First-principles data

DFT (PBEsol) gives Co<sub>3</sub>ZrSc<sub>2</sub> [P4/mmm, tetragonal] a v<sub>t</sub> (polycrystal) of 3.011 km/s and a Debye temperature from elastic constants of 406.6 K.
hybrid DFT (HSE06) gives a Rh<sub>3</sub>HfGe<sub>2</sub>(10-10) slab [P6<sub>3</sub>/mmc, hexagonal] (3.7 Å film) a density of states within about 0.2 eV of the Fermi energy of 0.557 states/eV per atom.
When TiSb (P63/mmc) is measured, the volume is 22.91 Å³/atom (diffraction). hybrid DFT (HSE06) predicts that TiSb [P213] has a V/N of 19 Å³ per atom.
DFT (r2SCAN) gives a Pd<sub>2</sub>CaSb(001) slab [Pnma, orthorhombic] (9.1 Å film) a density of states within about 0.2 eV of the Fermi energy of 0.422 states/eV per atom.
MS1 predicts that Cd substituting for Al (site 2 of 2) in NbNiAl2 [I-4m2] (25% Cd) has a density of states within about 0.4 eV of the Fermi energy of 0.711 states/eV per atom.
MACE-MPA-0 (machine-learned potential) gives HfPTe [Immm, orthorhombic] a V/N of 23 Å³ per atom.
hybrid DFT (HSE06) predicts that B5PAs3Sb [R3m] has a theoretical minimum direct band gap of 2.306 eV.
DFT (PBEsol) predicts that a TiZrSiGe(010) slab [Pm, monoclinic] (5.5 Å film) (remark: doubtful) has a density of states within about 0.2 eV of the Fermi energy of 0.458 states/eV per atom.
DFT (PBEsol) predicts that HfZrSbAs [P-3m1] has an enthalpy of formation of -1.0 eV/atom.
mBEEF predicts that a Cu<sub>3</sub>Ni(110) slab [P4/mmm, tetragonal] (8.8 Å film) has a WF of 4.7 eV.
DFT (LDA) predicts that a Ni<sub>6</sub>Sc<sub>2</sub>B(111) slab [Fm-3m, cubic] (13.0 Å film) has a WF of 4.6 eV.
BEEF-vdW predicts that Rh<sub>6</sub>HfSb [P4/mmm, tetragonal] has a density of states within about 0.4 eV of the Fermi energy of 0.749 states/eV per atom.
hybrid DFT (HSE06) predicts that a Rh<sub>5</sub>Hf<sub>4</sub>Sc(110) slab [P4/mmm, tetragonal] (9.2 Å film) has a WF of 4.1 eV.
r²SCAN+D3(BJ) gives Ir<sub>3</sub>Na<sub>3</sub>Cs<sub>6</sub>O<sub>2</sub>Cl<sub>16</sub> [P-1, triclinic] (far pair) a total magnetic moment per cell of 2 Bohr magnetons, a largest local spin magnetic moment μ<sub>spin</sub> of 0.489 Bohr magnetons and a defect pairing energy (negative when pairing is favourable) of -0.062 eV.
DFT (r2SCAN) predicts that a BiScSe(110) slab [P4/nmm, tetragonal] (8.1 Å film) has a density of states within about 0.2 eV of the Fermi energy of 0.639 states/eV per atom.
r²SCAN+rVV10 predicts that Zr<sub>Ca</sub> in scheelite-type MoCaO<sub>4</sub> [I4<sub>1</sub>/a, tetragonal] (1 in 4) has a total magnetic moment per cell of 2 Bohr magnetons.
rev-vdW-DF2 predicts that I<sub>Te</sub> (site 3 of 4) in Mo<sub>2</sub>NbSe<sub>2</sub>Te<sub>4</sub> [P3m1, trigonal] (1 in 16) (remark: doubtful: the cells may differ in a second way, such as a distortion that only some of them made, so their differences needn't come from the stated change) has a density of states within about 0.4 eV of the Fermi energy of 0.426 states/eV per atom.
MACE-MPA-0 (machine-learned potential) predicts that As<sub>N</sub> (next to 3 Al and 3 Y) in Al<sub>2</sub>Sc<sub>2</sub>Y<sub>3</sub>N<sub>7</sub> [C2/m, monoclinic] (1 in 21) has a substitution energy of 2.2 eV.
HISS predicts that a PdPtLa<sub>2</sub>Mg<sub>4</sub>(010) slab [Amm2, orthorhombic] (8.5 Å film) has a theoretical bandgap of 0.0 eV.
r²SCAN-L gives TiHfGe [P4/nmm, tetragonal] a density of states within about 0.4 eV of the Fermi energy of 0.760 states/eV per atom.
r²SCAN+rVV10 gives Te<sub>Se</sub> (site 3 of 7) in Zn<sub>2</sub>Cd<sub>5</sub>Se<sub>7</sub> [R3m, rhombohedral] (1 in 21) (remark: doubtful: it includes the strain energy of another functional's geometry) a substitution energy of 0.4 eV.
HSE06+D3 gives Si2SSe3 [C2/m] a theoretical bandgap of 3.1 eV.
DFT (PBEsol) predicts that the (100) surface of BaCuSn [P4/nmm] (11.7 Å film) (remark: doubtful) has a density of states within about 0.2 eV of the Fermi energy of 0.558 states/eV per atom.
DFT (r2SCAN) gives a Ni<sub>2</sub>MgAs(010) slab [Cmcm, orthorhombic] (14.4 Å film) a theoretical bandgap of 0.0 eV.